Zr3Ti3C4 in #5 by optPBE-vdW → volume 14 Å³/atom
CuBiW2O8 in #1 by r²SCAN → volume 13 Å³/atom [experimental value: volume = 13.12 Å³/atom (diffraction)]
zinc blende cadmium(II) selenide, under uniaxial strain of -1.6% in the [111] direction by r²SCAN → volume 29 Å³/atom [experimental value: unstrained CdSe (P63mc): volume = 28.05 Å³/atom (diffraction)]
Rb2AuI in R-3m by GAM → volume 50 Å³/atom
BaMgCu2P2 in #164, (11-20)-plane biaxial strain: +1% by PBEsol → volume 18 Å³/atom
ScPt2In in #123 by PBEsol+SOC → volume 17 Å³/atom
LuScTi4Co6 in I4/mmm, at 7.5 GPa by r²SCAN → volume 14 Å³/atom
CrGeSTe in R-3m by HSE06 (remark: doubtful: it relaxed to a cell whose proportions differ from the given one's by over 8%) → volume 23 Å³/atom
Hf4AuSiC2 in #187 by PBEsol → volume 16 Å³/atom
In4NPAs2 in #38 by r²SCAN → volume 24 Å³/atom
RhPt in #59 by PET-OMAD-S (machine-learned potential) → volume 14 Å³/atom
In7As2Sb5 in #160, under uniaxial strain of +0.75% in the [11-20] direction by HSE06 → volume 33 Å³/atom
GaAlNP in R3m, at 6 GPa by TPSS → volume 15 Å³/atom
Cd3Zn3Se5Te in #156 by r²SCAN → volume 27 Å³/atom
SrMg2PtIn in #107 by PBEsol → volume 24 Å³/atom
YHSeS in #6 by LDA → volume 21 Å³/atom
NaLi2TaO4 in C2/m by r²SCAN → volume 11 Å³/atom
PdAu3 in #69 by TM → volume 16 Å³/atom
NaSr2AcTeSe3 in #6 by MACE-MPA-0 (machine-learned potential) → volume 32 Å³/atom
Sr3InO in #221, (001)-plane biaxial strain: -1% by HSE03 → volume 28 Å³/atom
Ba2VO4 in #139, (100)-plane biaxial strain: +1% by HSE06 → volume 15 Å³/atom
KTlI2 in #160, under uniaxial strain of +3% in the [11-20] direction by r²SCAN+SOC → volume 45 Å³/atom
scandium sesquitelluride in #15, pressure: 6 GPa by HSE06 → volume 27 Å³/atom [experimental value: Sc2Te3 (Fddd) at ambient pressure: volume = 29.41 Å³/atom (298 K, diffraction)]
Ge3TaC in Pm-3m by OFR2 → volume 15 Å³/atom